| compound | symmetry | system | functional | volume [Å³ per atom] | lab value |
|---|---|---|---|---|---|
| yttrium scandium nitride YSc2N3 | P-3m1 | +1.6% axial strain in the [1-100] direction | PBE | 12.7 | - |
| Ni4TiGeO8 | F-43m | - | PBE+U | 10.4 | - |
| Co2Au3 intermetallic | R-3m | - | MACE-MPA-0 (machine-learned potential) | 15.5 | - |
| Al2InN3 | I4/mmm | - | PBE | 10.2 | - |
| Ta2O5 | I4/mmm | at 5 GPa | SevenNet-l3i5 (machine-learned potential) | 18.6 | Ta2O5 (Pmmm) at ambient pressure: volume 12.73 Å³/atom (diffraction) |
| LuNiC2 | Amm2 | - | PBE | 11.6 | - |
| Nb4CN3 | P-3m1 | - | PBEsol | 10.5 | - |
| WMoO6 | P4cc | -2.25% biaxial strain in the (001) plane | PBEsol | 13.0 | - |